DFT results

InScO₃(001) slab (C2/m), 13.1 Å thick film
functional: CHGNet 0.3.0+D3(BJ) (machine-learned potential)
surface energy: 0.79 J/m²

MoPtTe4 (P-6m2), Sc substituting for Mo, 1 in 4
functional: rVV10
density of states within about 0.4 eV of the Fermi level: 0.605 states/eV per atom

wurtzite ZnO (P63mc), (10-10) surface, 14.2 Å film
functional: DFT-PBE
ionization potential: 5.84 eV
observed: ionisation energy 8 eV ((10-10) face)

GeSiC₂ (P3m1), neutral vacancy on the C sublattice (next to 4 Ge), 32-atom supercell
functional: BLYP
remark: doubtful
net spin moment of the cell: 0.423 μB
largest spin moment on one atom: 0.138 μB

Sc3BSn (R-3m)
functional: SevenNet-0 (machine-learned potential)
volume: 20.2 Å³ per atom
observed: Sc3BSn (Pm-3m): volume 19.10 Å³/atom (diffraction)

Mo₂SeTe₃ (P3m1), neutral Se antisite on the Mo site (next to 3 Se and 3 Te), 24-site supercell, all Δμ = 0 relative to the elemental phases
functional: r2SCAN+rVV10
defect formation energy: 4.79 eV

Sc₂VN₃ (P3̄m1)
functional: DFT-PBE
remark: doubtful: it includes the strain energy of another functional's geometry
energy of formation: -1.58 eV per atom

SrCaBr₄(112̄0) slab (R3̄m), 10.4 Å thick film
functional: DFT-PBE
ionization potential: 5.97 eV